Simulation summary

At the r²SCAN+rVV10 level, KB5O7(OH)2·H2O in P21/c shows a b-axis electron effective mass of 0.53 m₀, an electron m* at 2° relative to the a axis of 0.56 m₀ and an electron effective mass at 2° from the normal to the ab plane of 0.64 m₀.
At the r²SCAN+rVV10 level, PaSmSe₄ in C2/m, No. 12 shows an occupation n_5d per Sm atom of 1.8, an occupation n_6d per Pa atom of 2.7, an occupation n_5f per Pa atom of 1.6, a normalized first moment of the occupied Pa 5f projected density of states about the VBM of -1.31 eV, an occupation n_4p per Se atom of 4.4 and a normalized first moment of the occupied Se 4p projected density of states about the VBM of -1.93 eV.
At the r2SCAN meta-GGA level, 119Sn Mössbauer spectroscopy of SnFeF₄ in C2/c, No. 15 shows a tin isomer shift referenced to SnO₂ or CaSnO₃ of 3.75 mm/s, a quadrupolar splitting for Sn of 1.43 mm/s, a main component Vzz of the EFG tensor at Sn of -17.0 ×10²¹ V/m² and an EFG asymmetry (Sn) of 0.29.
At the r2SCAN meta-GGA level, Al₂RhSr in Cmcm, No. 63 shows a real part of the dielectric function at 633 nm of -5.1 and an ε2 at 633 nm of 7.0.
At the r²SCAN+rVV10 level, Pd₃YSr₂Sb₄ in P-4m2, No. 115 shows an occupation n_4d per Y atom of 2.1, an yttrium 4d band centre (filled states only, Fermi level at zero) of -2.17 eV, an occupation n_4d per Pd atom of 9.4, a palladium 4d band centre (filled states only, Fermi level at zero) of -3.04 eV, an occupation n_5s per Sb atom of 1.7 and an antimony 5s band centre (filled states only, Fermi level at zero) of -9.47 eV.
At the r2SCAN meta-GGA level, CaNi2Si2 in P4/nmm shows a CIELAB lightness L* of 80, a CIELAB a* of 3, a b* value of 10 and a C* (CIELAB color) of 11.
At the r2SCAN meta-GGA level, SnNi₂Y in Fm-3m, No. 225 shows a CIELAB lightness L* of 74, a CIELAB a* of 8, a b* value of 10 and a C* (CIELAB color) of 12.
According to r2SCAN meta-GGA, FeCo5In4 in P4/mmm has a density of states at the Fermi level of 0.42 per eV per atom.
According to r2SCAN meta-GGA, Rh₂CoRb₂S₄ in Fmmm, No. 69 has a magnetic moment at the Co site of 1.33 Bohr magnetons, a magnetic moment at the Rh site of 0.58 Bohr magnetons and a magnetic moment at the S site of 0.07 Bohr magnetons.
According to r²SCAN+rVV10 shifted to the HSE06 gap, defect chalcopyrite mercury gallium telluride in I-4, No. 82 has a static index of refraction (electronic only) of 3.11, an optical permittivity ε_opt of 9.69, an optical constant n at 589 nm of 3.80, a long-wavelength refractive-index anisotropy of 0.024, a 589 nm birefringence of 0.114 and a threshold energy for direct absorption of 1 per micrometer of 1.59 eV.
According to r2SCAN meta-GGA, Hf2CoP in P21/m has a reflectance at a wavelength of 450 nm of 44 %, a reflectance at a wavelength of 550 nm of 44 %, a reflectance at a wavelength of 633 nm of 46 % and a reflectance at a wavelength of 650 nm of 47 %.
At the r2SCAN meta-GGA level, BiO2 in I41/amd shows a CIELAB lightness L* of 34, a CIELAB a* of -16, a b* value of -15 and a C* (CIELAB color) of 22.
At the r²SCAN+rVV10 level, U₂LaRb₃Se₆ in C2/m, No. 12 shows a formation energy of -1.77 eV per atom.
According to r2SCAN meta-GGA, SrPt2Si2 in P4/nmm has a theoretical E_gap of 0.00 eV.
At the r2SCAN meta-GGA level, L11 PtCu in R-3m (remark: metallic, and in good metals electrons carry most of the heat) shows an electronic thermal conductivity from the Wiedemann–Franz law at 300 K of 220 W/m·K, a ratio of bulk modulus to shear modulus of 2.68, a longitudinal sound velocity of 4.56 km/s, a sound velocity vT (shear mode) of 2.27 km/s, an average sound velocity of 2.55 km/s, a Debye temperature TD of 318 K and an amorphous limit of the lattice thermal conductivity of 0.89 W/m·K. Experimentally, PtCu (R-3m) has a Debye temperature of 314 K (from the low-temperature heat capacity, on a sample with 50.44 at.% Pt).
According to r²SCAN+rVV10 shifted to the HSE06 gap, TmO₂H₂Cl in P2₁/m, No. 11 (remark: 4f levels left out) has a threshold energy for direct absorption of 1 per micrometer of 7.01 eV, a theoretical offset of the absorption onset above the band gap of 0.74 eV, a threshold energy for direct absorption of 10 per micrometer of 7.36 eV, a direct absorption coefficient at 589 nm of 0.00 per μm and a η_max of an ideal 0.5 μm thick solar cell (direct transitions only) of 0.0 %.
According to r2SCAN meta-GGA, BiCaSbO₆ in P-31c, No. 163 has a main component Vzz of the EFG tensor at Ca of -0.35 ×10²¹ V/m², an EFG asymmetry (Ca) of 0.00, an absolute value of eQV_zz/h at the calcium nucleus of 0.344 MHz, a highest Ca NQR frequency of 0.074 MHz, a main component Vzz of the EFG tensor at Bi of 16.4 ×10²¹ V/m² and an EFG asymmetry (Bi) of 0.00.
According to r2SCAN meta-GGA, In₂Pd₄Hf₃ in P-3m1, No. 164 has a minimum Pd–In interatomic distance of 2.74 Å and a minimum Hf–Pd interatomic distance of 2.76 Å.
According to r2SCAN meta-GGA, GaCu₂Mg₂ in Immm, No. 71 has a width of the hyperbolic region of 0.00 eV and an average imaginary part of the interband relative permittivity (800–2500 nm) of 40.
At the r²SCAN+rVV10 level, ScNaRbCl₅ in C2/c, No. 15 shows an effective electron mass in the c direction of 1.3 m₀ and an electron effective mass perpendicular to the bc plane of 15 m₀.
At the r2SCAN meta-GGA level, ZnPt₉Pd₂ in P4/mmm, No. 123 shows a CIELAB lightness L* of 90, a CIELAB a* of -1, a b* value of 6 and a C* (CIELAB color) of 6.
According to r2SCAN meta-GGA, Hf3Au4Si2 in P-62m has an avg. Bader vol. (Hf) of 14.1 Å^3, an avg. Bader vol. (Au) of 21.1 Å^3 and an avg. Bader vol. (Si) of 16.4 Å^3.
At the r2SCAN meta-GGA level, Zn₂AuSc₃ in P4/mmm, No. 123 shows an ωp of 4.09 eV, a r.m.s. Fermi speed of 4.30 ×10⁵ m/s, a product of resistivity and mean free path of 13.3 ×10⁻¹⁶ Ω m², a lowest plasma frequency ωp of 3.73 eV, a Drude plasma energy (maximum over directions) of 4.26 eV and a resistivity × MFP along the best axis of 12.5 ×10⁻¹⁶ Ω m².
According to r²SCAN+rVV10, LiCs₂AsBr₆ in Fm-3m, No. 225 has an energy separation between the two highest valence bands of 0.17 eV.
At the r2SCAN meta-GGA level, Pd₂Mg in Pnma, No. 62 shows a 44 component of the elastic stiffness tensor in Voigt notation of 66.0 GPa, a 55 component of the elastic stiffness tensor in Voigt notation of 20.8 GPa and a 66 component of the elastic stiffness tensor in Voigt notation of 62.0 GPa.
At the r2SCAN meta-GGA level, Cu₃SrSi₂ in C2/m, No. 12 shows a 400–700 nm absorption cross section per volume of a sphere in water in the small-particle limit of 23 μm²/μm³ and a 700–1350 nm absorption cross section per volume of a sphere in water in the small-particle limit of 6.3 μm²/μm³.
According to r²SCAN+rVV10, GaLaBr₄ in C2/m, No. 12 has an avg. Bader vol. (La) of 22.0 Å^3, an avg. Bader vol. (Ga) of 24.6 Å^3 and an avg. Bader vol. (Br) of 40.0 Å^3.
At the r²SCAN+rVV10 level, C15H10O3 in Cc shows an avg. Bader vol. (C) of 10.2 Å^3, an avg. Bader vol. (H) of 5.9 Å^3 and an avg. Bader vol. (O) of 15.9 Å^3.
At the r²SCAN+rVV10 level, SnAgH₂F₈ in P-1, No. 2 shows a net magnetic moment μ of 0.00 Bohr magnetons per atom.
At the r2SCAN meta-GGA level, FeAg₂GeS₄ in I-42m, No. 121 shows a bulk modulus of 65 GPa.
According to r2SCAN meta-GGA, LaSrSi₃ in Cmcm, No. 63 has an occupation n_5d per La atom of 2.3, a lanthanum 5d band centre (filled states only, Fermi level at zero) of -2.44 eV, an occupation n_4f per La atom of 0.2, a lanthanum 4f band centre (filled states only, Fermi level at zero) of -1.32 eV, an occupation n_3p per Si atom of 3.0 and a silicon 3p band centre (filled states only, Fermi level at zero) of -3.53 eV.
According to r²SCAN+rVV10, PaSrCl₆ in R-3, No. 148 has a modulus of rigidity (G) of 8.3 GPa, an elastic modulus of 21.5 GPa, a Poisson ratio of 0.30, a theoretical density of 3.60 g/cc, a bulk modulus of elasticity of 18.2 GPa and a Ranganathan–Ostoja-Starzewski anisotropy index of 2.0.